Simulation summary

- Cu3Au-type MnNi3: DFT-r2SCAN (remark: without LO-TO splitting) highest phonon wavenumber at q = 0 (without LO–TO splitting) 299 cm-1
- rhombohedral CoNi2Mn [R-3m]: PET-OMat-S (machine-learned potential) (remark: without LO-TO splitting) highest phonon wavenumber at q = 0 (without LO–TO splitting) 281 cm-1
- Mn [R-3m], -1% biaxial strain in the (0001) plane: DFT-PBEsol (remark: without LO-TO splitting) highest phonon wavenumber at q = 0 (without LO–TO splitting) 293 cm-1
- hexagonal SrCaOTe [P63mc]: SevenNet-l3i5 (machine-learned potential) (remark: without LO-TO splitting) highest phonon wavenumber at q = 0 (without LO–TO splitting) 547 cm-1
- Ca3LaY3O9 [R3]: DFT-r2SCAN (remark: without LO-TO splitting) highest phonon wavenumber at q = 0 (without LO–TO splitting) 611 cm-1
- monoclinic Ag2GeS3 [Cc], biaxial ε∥ = +1%, (010) plane: DFT-HSE06 (remark: without LO-TO splitting) highest phonon wavenumber at q = 0 (without LO–TO splitting) 421 cm-1
- trigonal TiN2O6F2 [P-3]: HSE06+D3 (remark: without LO-TO splitting) highest phonon wavenumber at q = 0 (without LO–TO splitting) 1098 cm-1
- Mg2Zn3Al [R-3m], -0.8% biaxial strain in the (0001) plane: DFT-HSE06 (remark: without LO-TO splitting) highest phonon wavenumber at q = 0 (without LO–TO splitting) 332 cm-1
- monoclinic Tl2SnZn2Te4 [C2/m]: DFT-r2SCAN (remark: without LO-TO splitting) highest phonon wavenumber at q = 0 (without LO–TO splitting) 179 cm-1
- trigonal MgHg2Zn5Te8 [P3m1]: DFT-r2SCAN (remark: without LO-TO splitting) highest phonon wavenumber at q = 0 (without LO–TO splitting) 284 cm-1
- cubic Na3AuO [Pm-3m], biaxial ε∥ = +3%, (001) plane: DFT-PBEsol (remark: without LO-TO splitting) highest phonon wavenumber at q = 0 (without LO–TO splitting) 405 cm-1
- cubic Mg4SnGeO8 [F-43m]: DFT-PBEsol (remark: without LO-TO splitting) highest phonon wavenumber at q = 0 (without LO–TO splitting) 749 cm-1
- monoclinic BaMg2Zn2 [C2/m]: MACE-MPA-0 (machine-learned potential) (remark: without LO-TO splitting) highest phonon wavenumber at q = 0 (without LO–TO splitting) 212 cm-1
- cubic Hf3MoC4 [Pm-3m]: PET-OMAD-S (machine-learned potential) (remark: without LO-TO splitting) highest phonon wavenumber at q = 0 (without LO–TO splitting) 586 cm-1
- chalcopyrite NaPN2: DFT-PBEsol (remark: without LO-TO splitting) highest phonon wavenumber at q = 0 (without LO–TO splitting) 1087 cm-1
- monoclinic AuTlBr4 [C2/m], biaxial ε∥ = -1.5%, (010) plane: DFT (LDA) (remark: doubtful: differences from other cells or methods may come from unequal k-meshes, smearings or other settings; without LO-TO splitting) highest phonon wavenumber at q = 0 (without LO–TO splitting) 236 cm-1
- orthorhombic MnPbSeTe [Pmn21]: rVV10 (remark: not the ground state; without LO-TO splitting) highest phonon wavenumber at q = 0 (without LO–TO splitting) 204 cm-1
- cubic NiZrF6 [Fm-3m], biaxial ε∥ = -1.5%, (001) plane: DFT-HSE06 (remark: without LO-TO splitting) highest phonon wavenumber at q = 0 (without LO–TO splitting) 698 cm-1
- orthorhombic Na2CdSiS2Se2 [Fmm2]: DFT-r2SCAN (remark: without LO-TO splitting) highest phonon wavenumber at q = 0 (without LO–TO splitting) 490 cm-1
- orthorhombic Hg3S2Se [Cmc21]: Stillinger-Weber (force field) (remark: without LO-TO splitting) highest phonon wavenumber at q = 0 (without LO–TO splitting) 347 cm-1
- TaNi5 [C2/m]: MACE-MPA-0 (machine-learned potential) (remark: without LO-TO splitting) highest phonon wavenumber at q = 0 (without LO–TO splitting) 227 cm-1
- In2O3 [Pbcn], +1.5% uniaxial strain along [010], other dimensions held: DFT-PBEsol (remark: without LO-TO splitting) highest phonon wavenumber at q = 0 (without LO–TO splitting) 586 cm-1; vs expt.: unstrained In2O3 (cubic bixbyite, Ia-3): highest zone-centre phonon = 636.2 cm⁻¹ (single crystal, 10 K, Raman spectroscopy)
- rhombohedral InGaPSb [R3m], +3.6% uniaxial deformation along [0001], cell otherwise fixed: DFT-r2SCAN (remark: without LO-TO splitting) highest phonon wavenumber at q = 0 (without LO–TO splitting) 299 cm-1
- monoclinic K2ThPbSeS3 [Pm]: PET-OMat-S (machine-learned potential) (remark: without LO-TO splitting) highest phonon wavenumber at q = 0 (without LO–TO splitting) 266 cm-1